Computed values

Crystal & Space group & Method & Volume [Å³ per atom] & measured \\
\hline
fcc Al & - & HSE06+D3 & 15.4 & volume = 16.60 Å³/atom (diffraction) \\
β-Ti3Au & Pm-3n & HSE06+D3 & 15.5 & volume = 16.54 Å³/atom (diffraction) \\
α-SnSe & - & MACE-MPA-0 (a learned potential that was trained on PBE), at its own relaxed structure and not DFT's & 28.8 & SnSe (Fm-3m): volume = 27.27 Å³/atom (diffraction) \\
full-Heusler Ni$_{2}$ZrSn & - & vdW-DF2 & 16.9 & volume = 15.45 Å³/atom (diffraction) \\
CsGdHgSe3 & Cmcm & DFT (LDA) & 29.2 & volume = 31.44 Å³/atom (153 K, diffraction) \\
K$_{3}$Cr$_{2}$P$_{3}$S$_{12}$ & No. 14 & DFT-PBEsol & 26.4 & volume = 25.68 Å³/atom (diffraction) \\
YRh2 & Fd-3m & HSEsol & 16.9 & volume = 17.29 Å³/atom (diffraction) \\
Zn$_{2}$Mo$_{3}$O$_{8}$ & No. 186 & r2SCAN+D4 & 10.9 & volume = 11.06 Å³/atom (293 K, diffraction) \\
cryolite (Na$_{3}$AlF$_{6}$) & - & revPBE & 13.0 & volume = 11.74 Å³/atom (diffraction) \\
zincblende HgSe & No. 216 & rVV10 & 31.1 & volume = 28.15 Å³/atom (diffraction) \\
EuIr$_{2}$Si$_{2}$ & No. 139 & B3LYP & 18.1 & volume = 16.78 Å³/atom (diffraction) \\
Y2Fe14B & P42/mnm & r2SCANh & 13.8 & volume = 13.54 Å³/atom (diffraction) \\
Cs2AgSbCl6 double perovskite & Fm-3m & optB86b-vdW & 30.2 & volume = 30.32 Å³/atom (213 K, diffraction) \\
orthorhombic NdGaO$_{3}$ & - & DFT-HSE06 & 11.6 & volume = 11.44 Å³/atom (diffraction) \\
orthorhombic KCN & No. 59 & r2SCAN+rVV10 & 21.9 & - \\
columbite-(Mn) (MnNb$_{2}$O$_{6}$) & - & r2SCAN+U & 11.8 & volume = 11.73 Å³/atom (diffraction) \\